Simulation summary

Al5N3PAs [R3m, no. 160] by OFR2 => density of states N(E) averaged over approximately E_F ± 0.2 eV 0.108 states/eV per atom
CaCo5 [P6/mmm, no. 191] by PBEsol => density of states N(E) averaged over approximately E_F ± 0.2 eV 1.512 states/eV per atom, spin polarization ratio near the Fermi energy -82.13 %, maximum local spin moment 1.642 μ_B
V5MnFe4 [P4/mmm, no. 123] by MGGAC (remark: doubtful) => density of states N(E) averaged over approximately E_F ± 0.2 eV 0.752 states/eV per atom, spin polarization ratio near the Fermi energy 39.39 %, maximum local spin moment 1.986 μ_B
ScPtAuCu [Pmmm], +2.25% biaxial strain in the (001) plane, other dimensions held by LDA => density of states N(E) averaged over approximately E_F ± 0.2 eV 0.721 states/eV per atom, average electron speed at the Fermi level 3.732 10⁵ m/s
Mg4Sn3 [Immm, no. 71], at 2 GPa by HSE06 => density of states N(E) averaged over approximately E_F ± 0.2 eV 0.310 states/eV per atom
Fe3Co [Cmmm] by LDA => density of states N(E) averaged over approximately E_F ± 0.2 eV 0.938 states/eV per atom, average electron speed at the Fermi level 3.096 10⁵ m/s, spin polarization ratio near the Fermi energy -7.96 %, maximum local spin moment 2.399 μ_B
TiWRu3Al3 [Pmm2] by r2SCAN => density of states N(E) averaged over approximately E_F ± 0.2 eV 0.680 states/eV per atom
Lu2BiO2 [I4/mmm, no. 139], at 16 GPa by WC => density of states N(E) averaged over approximately E_F ± 0.2 eV 0.105 states/eV per atom
V2Au [C2/m, no. 12], under biaxial strain of -0.5% in the (100) plane by HSE06 => density of states N(E) averaged over approximately E_F ± 0.2 eV 0.638 states/eV per atom, strain energy 0.562 meV atom⁻¹, average in-plane normal stress (+ tensile, − compressive) -1.264 GPa
CdAsP [C2, no. 5] by HSE06 => density of states N(E) averaged over approximately E_F ± 0.2 eV 0.234 states/eV per atom
AlB2-type CrB2 [P6/mmm] by r2SCAN => density of states N(E) averaged over approximately E_F ± 0.2 eV 0.399 states/eV per atom, average electron speed at the Fermi level 3.265 10⁵ m/s, spin polarization ratio near the Fermi energy 68.18 %, Hill-averaged shear modulus G_H 196.5 GPa, Hill Young's modulus E_H 465.2 GPa, elastic tensor component C11 604.3 GPa [measured: shear modulus 175 GPa (single crystal, 300 K, rectangular parallelepiped resonance), Young's modulus 540 GPa, C11 583.7 GPa (single crystal, 300 K, rectangular parallelepiped resonance)]
TaRu [P4/mmm], +1% biaxial strain in the (100) plane by PBEsol => density of states N(E) averaged over approximately E_F ± 0.2 eV 1.007 states/eV per atom, average electron speed at the Fermi level 4.913 10⁵ m/s, strain energy 3.285 meV atom⁻¹, average in-plane normal stress (+ tensile, − compressive) 3.818 GPa
TaWMo2C4 [P3m1, no. 156], at 3 GPa by r2SCAN => density of states N(E) averaged over approximately E_F ± 0.2 eV 0.323 states/eV per atom
Ti5In [Cmmm, no. 65] by PBEsol => density of states N(E) averaged over approximately E_F ± 0.2 eV 1.347 states/eV per atom
LaCdIn2Al4 [P4/mmm, no. 123], +3% strain applied along the [110] axis by HSE06 => density of states N(E) averaged over approximately E_F ± 0.2 eV 0.287 states/eV per atom
tetragonal MoO2 by PBEsol (remark: doubtful: the cells may differ in a second way, such as a distortion that only some of them made, so their differences needn't come from the stated change) => density of states N(E) averaged over approximately E_F ± 0.2 eV 0.537 states/eV per atom, spin polarization ratio near the Fermi energy 36.27 %, maximum local spin moment 1.659 μ_B